Compound	Symmetry	System	Method	Remark	Result	expt.
NiTaO4	I41md	-	r2SCAN+U	-	root-mean-square displacement of nickel along the c axis at 298 K 0.052 Å; r.m.s. amplitude of thermal vibration of Ni transverse to the c-axis at T = 298 K 0.062 Å; root-mean-square displacement of tantalum along the c axis at 298 K 0.058 Å; r.m.s. amplitude of thermal vibration of Ta transverse to the c-axis at T = 298 K 0.068 Å; root-mean-square displacement of oxygen along the c axis at 298 K 0.067 Å; r.m.s. amplitude of thermal vibration of O transverse to the c-axis at T = 298 K 0.079 Å	-
ThOTe	P4/nmm	at the r²SCAN equilibrium geometry	G0W0 and the Wannier-Mott model, for the lowest exciton, which may be dark or indirect	it relaxed far from the starting structure; with the binding by the Wannier–Mott model	theoretical E_g,opt 1.75 eV	optical gap 1.45 eV (at an unstated temperature, by optical absorption, on a single crystal)